DFT results

crystal  symmetry  system  measured  functional  V/N [Å³ per atom]
pyrite-type RuS2  Pa-3  relaxed from the pyrite structure  volume = 14.72 Å³/atom (diffraction)  PET-OMat-S+D3(BJ) (machine-learned potential)  14.6